Calculated properties

r2SCAN+rVV10 predicts that SnBi2AgSe5 [#36] has a plasma frequency ωp of 1.84 eV, a Fermi velocity vF (rms) of 3.90 ×10⁵ m/s, an interconnect figure of merit ρλ of 58.8 ×10⁻¹⁶ Ω m², a min. plasma freq. of 1.09 eV, a highest plasma frequency ωp in any direction of 2.30 eV and a resistivity–mean free path product along the best axis of 34.8 ×10⁻¹⁶ Ω m².
DFT-r2SCAN gives AgSrP [#187] an atomic volume of 24 Å3/atom. Experimentally, AgSrP (P63/mmc) has a volume of 23.09 Å³/atom (diffraction).
r2SCAN+U shifted to the HSE06 gap gives Fe7O8 [#2] a n (λ = 589 nm, E at 54° to b) of 2.02, a n (λ = 589 nm, E at 43° to b) of 2.36 and a refractive index at 589 nm in a direction 24° from the a axis of 2.41.
DFT-r2SCAN predicts that CaFe4B4 [P42/n] has a Fermi-level DOS projected onto Ca 3d orbitals (per eV per Ca atom) of 0.063, a Fermi-level DOS projected onto Fe 3d orbitals (per eV per Fe atom) of 0.26 and a Fermi-level DOS projected onto B 2p orbitals (per eV per B atom) of 0.046.
r2SCAN+U shifted to the HSE06 gap gives β-BiFeO3 [Pnma] a direct absorption onset at α = 1 μm⁻¹ of 3.14 eV, a theoretical absorption onset relative to the band gap of 0.21 eV, a direct absorption onset at α = 10 μm⁻¹ of 3.29 eV, a direct-transition absorption coefficient α(589 nm) of 0.00 per μm and an ideal solar cell efficiency for a 0.5 μm thick absorber with direct absorption only of 3.5 %.
r2SCAN+U shifted to the HSE06 gap gives CsLiUCl6 [P312] a refractive index for 589 nm light polarised normal to the c axis of 1.65 and a RI at 589 nm (along c) of 1.64.
r2SCAN+rVV10 gives PuLaTl2S4 [#10] an absolute local spin moment on Pu including SOC of 4.53 Bohr magnetons.
DFT-r2SCAN predicts that MgBiIO6 [#149] has a formation energy from the elements of -1.3 eV per atom.
DFT-r2SCAN predicts that Au2Y3 [#127] has an atomic volume of 25 Å3/atom. Experimentally, it has a volume of 25.38 Å³/atom (293 K, diffraction).
DFT-r2SCAN predicts that BiAuO3 [Pbcm] has a theoretical smallest same-k valence-to-conduction gap with SOC of 1.22 eV.
DFT-r2SCAN gives In3Mg9Ba2 [#15] a Mg–In nearest-neighbor distance of 2.97 angstrom, a shortest Mg–Mg bond length of 3.02 angstrom and a Ba–Mg nearest-neighbor distance of 3.51 angstrom.
r2SCAN+rVV10 predicts that Rb3BaMg2Cl9 [P-3m1] has an atomic volume of 30 Å3/atom.